Computed values

Calculations on CdSb (space group Pbca) with DFT (PBE) yield a second-order elastic constant C33 of 63.2 GPa, a second-order elastic constant C44 of 13.0 GPa and a second-order elastic constant C66 of 18.7 GPa.

With BLYP, we obtain for orthorhombic europium manganite a second-order elastic constant C33 of 245 GPa, a second-order elastic constant C44 of 84.1 GPa and a second-order elastic constant C66 of 91.8 GPa.

With DFT (PBEsol), we obtain for cubic scandium oxide (space group Ia-3) a second-order elastic constant C33 of 280 GPa, a second-order elastic constant C44 of 89.0 GPa and a second-order elastic constant C66 of 89.0 GPa.

With OFR2, we obtain for B1 hafnium carbide a second-order elastic constant C33 of 528 GPa, a second-order elastic constant C44 of 177 GPa and a second-order elastic constant C66 of 177 GPa. Experimentally, it has a C44 of 180 GPa (B1 NaCl, 298 K).

Calculations on H-phase Ti2CS with optB86b-vdW yield a second-order elastic constant C33 of 366 GPa, a second-order elastic constant C44 of 170 GPa and a second-order elastic constant C66 of 121 GPa.

Calculations on helvine (Be3Mn4Si3O12S) with revPBE+D3 (remark: D3 may have made this false) yield a second-order elastic constant C33 of 155 GPa, a second-order elastic constant C44 of 48.8 GPa and a second-order elastic constant C66 of 48.8 GPa.

Calculations on fcc copper with r2SCAN+D3 yield a second-order elastic constant C33 of 217 GPa, a second-order elastic constant C44 of 101 GPa and a second-order elastic constant C66 of 101 GPa. In the lab, it shows a C44 of 75 GPa (from elastic measurements) and a C66 of 75.2 GPa (single crystal).

Calculations on Cs2AgBiBr6 (space group Fm-3m) with r2SCAN+D3 yield a second-order elastic constant C33 of 46.1 GPa, a second-order elastic constant C44 of 8.3 GPa and a second-order elastic constant C66 of 8.3 GPa. Measurements on it find a C44 of 10.1 GPa (single crystal, 293 K, Brillouin light scattering).

With optB88-vdW, we obtain for ErPdSb (space group F-43m) a second-order elastic constant C33 of 145 GPa, a second-order elastic constant C44 of 47.7 GPa and a second-order elastic constant C66 of 47.7 GPa.

Calculations on hexagonal tungsten carbide (space group P-6m2) with DFT-LDA yield a second-order elastic constant C33 of 1022 GPa, a second-order elastic constant C44 of 330 GPa and a second-order elastic constant C66 of 250 GPa. Measurements on it find a C33 of 972 GPa (single crystal, ultrasonic pulse-echo) and a C44 of 328 GPa (single crystal, ultrasonic pulse-echo).

Calculations on skutterudite CeFe4P12 with revPBE yield a second-order elastic constant C33 of 337 GPa, a second-order elastic constant C44 of 124 GPa and a second-order elastic constant C66 of 124 GPa.

Calculations on xenotime-type lutetium phosphate with r2SCAN meta-GGA yield a second-order elastic constant C33 of 399 GPa, a second-order elastic constant C44 of 85.9 GPa and a second-order elastic constant C66 of 22.6 GPa. When LuPO4 (I41/amd) is measured, the C33 is 382 GPa (Brillouin scattering), the C44 is 84.6 GPa (Brillouin scattering) and the C66 is 21.7 GPa (Brillouin scattering).

With MS2, we obtain for A-type lanthanum oxide a second-order elastic constant C33 of 134 GPa, a second-order elastic constant C44 of 62.7 GPa and a second-order elastic constant C66 of 42.4 GPa.

With AM05, we obtain for rock-salt EuS (space group Fm-3m) a second-order elastic constant C33 of 156 GPa, a second-order elastic constant C44 of 30.1 GPa and a second-order elastic constant C66 of 30.1 GPa. In the lab, EuS (Fm-3m) shows a C44 of 27.3 GPa (NaCl type, single crystal).

Calculations on fluorite-type strontium chloride (space group Fm-3m) with r2SCAN+rVV10 yield a second-order elastic constant C33 of 77.4 GPa, a second-order elastic constant C44 of 10.4 GPa and a second-order elastic constant C66 of 10.4 GPa. In experiments on it, the C44 is 9.45 GPa (fluorite, single crystal, 300 K, ultrasonic).

Calculations on scandium aluminate perovskite with r2SCAN0 yield a second-order elastic constant C33 of 440 GPa, a second-order elastic constant C44 of 136 GPa and a second-order elastic constant C66 of 181 GPa.